DFT results

| formula | symmetry | case | theory | result | measured |
|---|---|---|---|---|---|
| Si2N2O | Cmc21 | -1.6% biaxial strain in the (100) plane | GW (G0W0@PBEsol) | theoretical direct band gap 7.311 eV | - |
| Cu3Sc3SeS5 | P31m | on the lattice of Cu3Al3SeS5 | HSE06 | theoretical direct band gap 1.030 eV | - |
| BiCaO$_2$Cl | P2$_1$/m | - | r2SCAN+D3(BJ) | theoretical direct band gap 4.315 eV | - |
| cadmium aluminum sulfide | R$\bar{3}$m | fixed MgAl$_2$S$_4$ cell | GW (G0W0@r2SCAN) | theoretical direct band gap 3.080 eV | unstrained CdAl2S4 (tetragonal, I-4): band gap 4.2 eV (approximate) |
| Ca$_2$BaBr$_6$ | P$\bar{3}$1m | uniaxially strained by +2.4% along [0001], zero transverse strain | HSE06 | theoretical direct band gap 5.890 eV; strain energy 1.539 meV atom⁻¹; longitudinal stress in uniaxial tension (+) or compression (−) 0.541 GPa | - |
| CdMg$_3$O$_4$ | C2/m | fixed Mg$_3$ZnO$_4$ cell | DD-r2SCANH | theoretical direct band gap 6.446 eV | - |
| Zn$_2$Sn$_2$Se$_3$Te | Cm | - | HSE06 | theoretical direct band gap 1.275 eV | - |
| zinc telluride | P6$_4$22 | ε_[0001] = +2.25%, uniaxial | r2SCAN | theoretical direct band gap 1.153 eV | unstrained ZnTe (F-43m): band gap 2.26 eV (298 K) |
| Pb$_2$SSe | R$\bar{3}$m | - | HSE06 | theoretical direct band gap 0.847 eV | PbS0.5Se0.5 (alloy, Fm-3m): band gap 0.33 eV (300 K) |
| GaIn$_3$P$_2$Sb$_2$ | Cm | under 2 GPa | HSE06 | theoretical direct band gap 0.476 eV | - |
| A-type yttrium sesquioxide | P$\bar{3}$m1 | ε_[1$\bar{1}$00] = +2.25%, uniaxial | HSE06 | theoretical direct band gap 5.910 eV | unstrained Y2O3 (Ia-3): band gap 5.7 eV |
| dilead trioxide | P2$_1$/c | under 4 GPa | HSE06 | theoretical direct band gap 2.192 eV | - |
| LuBa$_2$PO$_6$ | Fm$\bar{3}$m | - | HSE06 | theoretical direct band gap 6.285 eV | - |
| LaZrN2I | P21/m | at 2 GPa | PBEsol | theoretical direct band gap 2.145 eV | - |
| nickel(IV) oxide | P6$_3$mc | under biaxial strain of +1.5% in the (0001) plane | HSE06+D3 | theoretical direct band gap 2.647 eV; strain energy 6.408 meV atom⁻¹; mean in-plane stress (negative in compression) 6.728 GPa | - |
| In2Ga2Al3P7 | R3m | - | PBE0-1/3+SOC | theoretical direct band gap 3.104 eV | - |